Simulation summary

Crystal, Space group, System, Functional, Remark, Result, expt.
B27 FeB, -, -2% (001) biaxial strain, DFT (PBE), -, DOS near E_F (about ±0.2 eV) 0.802 states/eV per atom; spin polarization near the Fermi level -73.27 %; maximum atom-resolved spin moment 1.199 μ_B; avg. in-plane stress (+ = tension) -10.43 GPa, "unstrained FeB (Pnma): ordered moment = 1.1 μB (for Fe, 4 K, magnetisation)"
RuPt, P-6m2, +3% (11-20) biaxial strain, WC, -, DOS near E_F (about ±0.2 eV) 1.531 states/eV per atom; mean Fermi velocity ⟨v_F⟩ 3.408 10⁵ m/s, -
Li7Mg, P-6m2, +2.4% biaxial strain in the (0001) plane, DFT (PBEsol), "doubtful: the k-mesh, or the interpolation on it, may be too coarse", strain-induced change in total energy 2.763 meV/atom; avg. in-plane stress (+ = tension) 0.753 GPa, -
InAlPAs, Pmm2, +3% biaxial strain in the (001) plane, PBE0@PBE, -, theoretical minimum direct band gap 2.139 eV, -
InGa₂Sb₂As, P3m1, -0.5% (11-20) biaxial strain, MACE-MPA-0 (machine-learned potential), -, strain-induced change in total energy 0.427 meV/atom; avg. in-plane stress (+ = tension) -0.459 GPa, -
Cd3CTe, Pmmm, at 4 GPa, PET-OMAD-S (machine-learned potential), -, atomic volume 21 Å³ per atom, -
K5AgS3, P-62m, -, PET-OMat-S (machine-learned potential), -, elastic constant C11 32.34 GPa; elastic constant C12 25.80 GPa; elastic constant C13 0.80 GPa; elastic constant C33 24.68 GPa; elastic constant C44 -0.50 GPa, -
CuZnO₂, P-4m2, "+3% (001) biaxial strain, out-of-plane dimension fixed", DFT-LDA, -, mean nearest-neighbour distance 1.961 Å; shortest O nearest-neighbour distance 1.935 Å; longest O–neighbour distance in the first coordination sphere 1.991 Å, -
Hf5Ga3, P63/mcm, -1.2% biaxial strain in the (0001) plane, r2SCAN meta-GGA, -, DOS near E_F (about ±0.4 eV) 0.603 states/eV per atom; strain-induced change in total energy 5.550 meV/atom; avg. in-plane stress (+ = tension) -3.847 GPa, -
PbSrTi₂O₆, P4mm, -, WC, -, theoretical minimum direct band gap 2.298 eV, -
IrCu3Al8, C222, -, r2SCAN meta-GGA, -, a 4.861 Å; b-axis lattice constant 8.464 Å; lattice parameter c 8.605 Å; ρ 5.616 g/cm^3; mean nearest-neighbour distance 2.521 Å; shortest Ir nearest-neighbour distance 2.430 Å, -
Cd₁₀SSe₉, Cm, -, DFT (PBEsol), -, shortest S nearest-neighbour distance 2.532 Å; longest S–neighbour distance in the first coordination sphere 2.561 Å, -